First-principles data

r²SCAN gives Al$_2$N in No. 156 a D$_{calc}$ of 2.96 g/cc, a signed distance to the hull of all other phases (positive above) of 47 meV atom⁻¹, a cohesive energy (E$_{coh}$) of 5.03 eV atom⁻¹ and a density of states at the Fermi energy of 0.13 per eV per atom.

r2SCAN+U predicts that bismuth manganese trioxide in No. 7 has a volume of 12.4 Å³/atom.

r2SCAN+U gives Cu$_3$WO$_5$ in No. 7 (remark: the magnetic order is undecided) a magnetic moment of 0.11 Bohr magnetons per atom.

HSE06+D3 gives C$_{12}$H$_8$N$_4$S$_2$ in No. 14 a volume of 11.1 Å³/atom.

r2SCAN+rVV10 predicts that MoMnRh6 in P-6m2 has a volume of 13.8 Å³/atom.

HSE gives Sc$_2$GeSe$_4$ in No. 227 a theoretical smallest direct gap of 1.30 eV.

vdW-DF3-opt2 predicts that Ti$_2$Nb$_3$Se$_6$ in No. 193 has a ΔE$_f$ of -0.95 eV atom⁻¹.

PBEsol+DMFT at 600 K with a fixed double counting, paramagnetic predicts that Pd3RhSe4 in P2/m (double counting: fixed, bands: pbesol, kelvin: 600) has a DMFT gap in the paramagnetic phase of 0.0 eV, a correlation-induced mass enhancement calculated with DMFT of 1.26, a γ per formula unit (DMFT) of 9.7 mJ/(mol K²), a largest long-lived local moment of the paramagnet along a single axis from dynamical mean-field theory of 0.23 Bohr magnetons and a maximum root-mean-square z component of the instantaneous local moment in DMFT of 1.25 Bohr magnetons.

the learned potential PET-MAD, at its own relaxed structure and not DFT's gives ZnScNb2N4 in P63/mmc a volume after relaxation with a machine learning potential of 10.97 Å³/atom, a ML-potential energy of formation for structures optimised with the same potential of -1.300 eV atom⁻¹ and a formation energy with respect to competing phases, with relaxations and energies from the same ML interatomic potential of 39 meV atom⁻¹.

r²SCAN predicts that SrIn$_2$GeO$_6$ in No. 142 has a D$_{calc}$ of 5.99 g/cc, a signed distance to the hull of all other phases (positive above) of 43 meV atom⁻¹ and a cohesive energy (E$_{coh}$) of 4.92 eV atom⁻¹.

r2SCAN+rVV10 predicts that Ra$_2$Ba$_4$Au$_3$Sb$_3$ in No. 38 has a D$_{calc}$ of 7.28 g/cc, a signed distance to the hull of all other phases (positive above) of 103 meV atom⁻¹, a cohesive energy (E$_{coh}$) of 3.65 eV atom⁻¹ and a density of states at the Fermi energy of 0.13 per eV per atom.

r²SCAN predicts that LaMgSi2 in P-3m1 has a magnetic moment of 0.00 Bohr magnetons per atom.

r²SCAN predicts that MgPtMoO6 in I41/amd has a magnetic moment of 0.00 Bohr magnetons per atom.

r2SCAN+rVV10 predicts that YNbPd$_2$Se$_5$ in No. 2 has a D$_{calc}$ of 6.52 g/cc, a signed distance to the hull of all other phases (positive above) of 102 meV atom⁻¹, a cohesive energy (E$_{coh}$) of 4.72 eV atom⁻¹ and a density of states at the Fermi energy of 0.10 per eV per atom.

r2SCAN+rVV10 predicts that LiY$_2$TaS$_6$ in No. 14 (nonmagnetic calculation) has a volume of 19.4 Å³/atom.

r2SCAN+rVV10 gives Co$_3$In$_2$P$_4$ in No. 11 a volume of 15.6 Å³/atom.

r²SCAN gives Ba$_7$Mo$_4$Tc$_4$O$_{24}$ in No. 215 a largest local moment of 1.30 Bohr magnetons, a magnetization of 0.14 T, an absolute value of the spin polarization at E$_F$ of 100 % and an E(lowest non-FM order) − E(FM) of 41 meV per magnetic atom.

r²SCAN predicts that Sc$_4$Ni$_2$In$_3$Si in No. 10 has a D$_{calc}$ of 5.85 g/cc, a signed distance to the hull of all other phases (positive above) of 74 meV atom⁻¹, a cohesive energy (E$_{coh}$) of 4.32 eV atom⁻¹ and a density of states at the Fermi energy of 0.53 per eV per atom.

HSE gives TcAs$_4$ in No. 2 an energy released on O$_2$ uptake of 3.94 eV per molecule and a relative mass taken up as O$_2$ in the first step of 15.1 %.

r²SCAN gives Sc$_2$Ir$_2$B in No. 47 a ΔE$_f$ of -0.89 eV atom⁻¹.

r²SCAN predicts that La8Fe4Ti4SiAs3N12 in P4mm has a magnetic moment of 0.03 Bohr magnetons per atom.

r2SCAN+rVV10 gives CdAl$_3$Sb$_5$ in No. 33 a theoretical band-gap energy of 1.05 eV.

r²SCAN predicts that Os$_2$TaAl(01$\bar{1}$8) surface in No. 164 has a γ$_{surf}$ of 3.00 J/m².

HSE06+D3 gives AgInO(AsO$_4$) in No. 2 a ΔE$_f$ of -1.08 eV atom⁻¹.

r²SCAN gives Ba2HfIrO6 in R-3m a ΔE$_f$ of -2.76 eV atom⁻¹.

In the lab, NaAlH4 (I41/a) shows a volume of 11.92 Å³/atom (diffraction). r²SCAN gives sodium aluminium hydride in No. 14 a volume of 10.0 Å³/atom.

r2SCAN+rVV10 gives Y$_5$Mo$_2$O$_{12}$ in No. 12 (remark: the magnetic order is undecided) a magnetic moment of 0.05 Bohr magnetons per atom.

r2SCAN+rVV10 predicts that La$_2$TiWS$_6$ in No. 4 has a theoretical smallest direct gap of 0.39 eV.

r2SCAN+U gives Li$_2$CrO$_3$ in No. 70 a largest local moment of 1.67 Bohr magnetons, a magnetization of 0.00 T and an E(lowest non-FM order) − E(FM) of -9 meV per magnetic atom.

r²SCAN gives Cr$_2$Si in No. 63 a volume of 12.6 Å³/atom.

r²SCAN gives parkerite (Ni$_3$Bi$_2$S$_2$) a modulus of elasticity in shear of 19 GPa and an elastic modulus (E) of 53 GPa.

r²SCAN predicts that RhTi4N3 in P63/mmc has a ΔE$_f$ of -1.60 eV atom⁻¹.